DFT-r2SCAN run on CaAgIn4 [Cmcm] finished: cell volume per atom = 24.8 Å³/atom
r2SCAN+rVV10 run on tetragonal NaInTe2 [I-42d, tetragonal] finished: cell volume per atom = 37.2 Å³/atom [observed: NaInTe2 (I4/mcm): volume 31.53 Å³/atom (diffraction)]
DFT-r2SCAN run on LiSrN [P42/mmc] finished: cell volume per atom = 18.0 Å³/atom
HSEsol run on monoclinic Sn3WO6 [C2/c, monoclinic] finished: cell volume per atom = 16.3 Å³/atom